When ZrWSi (P-62m) is calculated with LAK (remark: doubtful: it includes the strain energy of another functional's geometry), the formation energy per atom is -0.48 eV/atom.

We ran rev-vdW-DF2 on Bi2Te2Se (R-3m) (remark: doubtful: it includes the strain energy of another functional's geometry) and found that its formation energy per atom is -0.29 eV/atom. Experimentally, it has a formation enthalpy of -102 kJ/mol (at 298 K, by electromotive force measurements).

We ran PBE on LiMg5 (P-62m) and found that its formation energy per atom is -0.03 eV/atom.

We ran PBE on Zn3STe2 (I-4m2) and found that its formation energy per atom is -0.54 eV/atom.

When AgBiBa6N2 (P-6m2) is calculated with PBEsol (remark: doubtful), the formation energy per atom is -0.63 eV/atom.

We ran SCAN on tetragonal SrTiO3 (I4/mcm) (remark: doubtful: it includes the strain energy of another functional's geometry) and found that its formation energy per atom is -3.53 eV/atom. Measurements on SrTiO3 (Pm-3m) find a formation enthalpy of -1672.4 kJ/mol (298 K).

When Mo2Si3C5 (Imm2) is calculated with vdW-DF-cx (remark: doubtful: it includes the strain energy of another functional's geometry), the formation energy per atom is 0.32 eV/atom.

We ran MACE-MPA-0 (machine-learned potential) on RuNiSi4 (P4/mmm) (remark: doubtful: it relaxed to a cell whose proportions differ from the given one's by over 8%) and found that its formation energy per atom is -0.37 eV/atom.